Calculated properties

Calculations on MgZnSSe (R3m) (-2% biaxial strain in the (10-10) plane) with DFT-PBEsol yield a lowest zone-centre optic mode frequency (negative when imaginary) of 60.69 cm⁻¹.
With MS-PBEl, we obtain for Pd2S3 (No. 148) a density of states within about 0.2 eV of the Fermi energy of 0.343 states/eV per atom.
Calculations on CrPt3 (I4/mmm) with SevenNet-l3i5 (machine-learned potential) yield a heat of formation of -0.27 eV/atom.
Calculations on Pd12CuSn3 (P4/mmm) with MACE-MPA-0 (machine-learned potential) yield a C44 of 70.74 GPa, a Poisson's ratio (Voigt–Reuss–Hill average) of 0.340, a polycrystalline longitudinal sound velocity of 4.373 km s⁻¹, an aggregate shear-wave velocity VS of 2.153 km s⁻¹ and a θD from elastic constants of 284.3 K.
With DFT-PBEsol, we obtain for HgKRbSb (No. 187) a heat of formation of -0.27 eV/atom.
Calculations on LiCoC4O4 (P-43m) with DFT-HSE06 yield a calculated smallest direct gap of 5.424 eV.
Calculations on Ni3SrO4 (No. 65) with r2SCAN-L yield a total magnetic moment per atom of 0.25 μ_B/atom.
With DFT-PBEsol, we obtain for Cu2RhFe (No. 123) a compression modulus of 191 GPa.
With HSE06+D3, we obtain for C4H12Br4FeP (No. 216) (+1% equibiaxial strain in (001)) a total magnetic moment per atom of 0.23 μ_B/atom.
Calculations on La2SiO5 (lanthanum oxyorthosilicate) (No. 15) (-1.5% equibiaxial strain in (001)) with DFT-r2SCAN yield a calculated smallest direct gap of 4.525 eV.
Calculations on BiIn2Ni3 (No. 191) (P6/mmm ordering, 67% unlike pairs) with OFR2 (remark: doubtful: it includes the strain energy of another functional's geometry) yield an energy difference ΔE with respect to the P-6m2 ordered configuration of 24.36 meV/atom.
Calculations on Mn6B2Si (No. 71) (-0.8% equibiaxial strain in (100)) with DFT-r2SCAN yield a cell parameter a of 6.688 Å, a unit-cell edge length b of 6.704 Å, a c of 7.440 Å, a theoretical density of 7.553 g/cm³, a mean nearest-neighbour (NN) spacing of 2.058 Å and a d_min(Mn–first shell) of 2.024 Å.
With r2SCAN+rVV10, we obtain for GaCoLuO4 (No. 8) (at a pressure of 12 GPa) a maximum site-projected spin moment of 2.469 μB.
Calculations on C2H8N2 (No. 14) (at a pressure of 4 GPa) with r2SCAN+D4 yield an average volume per atom of 5.8 Å3/atom. In experiments on C2H8N2 (P21/c) at ambient pressure, the volume is 7.62 Å³/atom (296 K, diffraction).
Calculations on BeMnS2 (I-42d) with DFT-PBEsol yield an electron effective mass of 2.48 m_0.
Calculations on In5AlSb6 (Pm) with DFT-HSE06 yield an average volume per atom of 34.0 Å3/atom.
Calculations on InAuAgBa2 (No. 44) (uniaxial [010] strain of +1.2%) with DFT-r2SCAN yield a density of states within about 0.2 eV of the Fermi energy of 0.653 states/eV per atom, an elastic strain energy of 0.441 meV/atom and a tension-positive uniaxial stress of 0.437 GPa.
Calculations on Ru2PuSi2 (No. 69) (+2.4% equibiaxial strain in (001)) with DFT-r2SCAN (remark: not the ground state; doubtful: the cell isn't fully relaxed) yield a total magnetic moment per atom of 0.03 μ_B/atom.
With LAK, we obtain for HfGeSi2O8 (No. 119) a heat of formation of -2.76 eV/atom.
Calculations on CsKReBr6 (F-43m) with PET-OMat-S (machine-learned potential) (remark: not the ground state) yield a heat of formation of -1.16 eV/atom.
Calculations on CuO (cupric oxide) (No. 160) (+0.8% equibiaxial strain in (0001)) with DFT-PBEsol yield an average volume per atom of 11.1 Å3/atom. As measured, unstrained CuO (C2/c) has a volume of 10.11 Å³/atom (diffraction).
With r2SCAN-L, we obtain for NbSe2 (niobium diselenide) (No. 160) a density of states within about 0.2 eV of the Fermi energy of 0.749 states/eV per atom.
With DFT-r2SCAN, we obtain for IrFeYSi2 (No. 119) (+1% equibiaxial strain in (001)) a cell parameter a of 4.059 Å, a c of 9.621 Å, a theoretical density of 8.236 g/cm³, a mean nearest-neighbour (NN) spacing of 2.496 Å, a d_min(Y–first shell) of 3.129 Å and a largest Y–ligand distance in the first coordination shell of 3.147 Å.
With r2SCAN+rVV10, we obtain for NiSnSe3 (C2/m) a hole effective mass (harmonic mean over directions) of 1.689 m_0.
With mBJ, we obtain for BiCs4AsO5 (No. 8) a median photon energy hν for optical transitions of 9.419 eV.
With DFT-r2SCAN, we obtain for TiIr2Ga (I4/mmm) (-2% uniaxial strain along [001]) an average volume per atom of 14.2 Å3/atom.
With BLYP, we obtain for Al5CuFeLa (No. 44) (remark: doubtful: it includes the strain energy of another functional's geometry) a heat of formation of -0.43 eV/atom.
With DFT-r2SCAN, we obtain for Cd5Mg2Te7 (R3m) (-2.4% uniaxial strain along [0001], other dimensions held) an electron effective mass of 0.12 m_0.
With DFT (LDA), we obtain for Sr2Cr3O5 (Cmmm) a calculated E_gap of 0.00 eV.
Calculations on Au2Mg2Ba (No. 139) with DFT-r2SCAN yield a calculated E_gap of 0.00 eV.
With DD-PBE0, we obtain for BaSr2GaO4F (I4/mcm) a calculated smallest direct gap of 6.751 eV.
With DFT-PBEsol, we obtain for Fe3Ta (No. 225) a heat of formation of -0.13 eV/atom.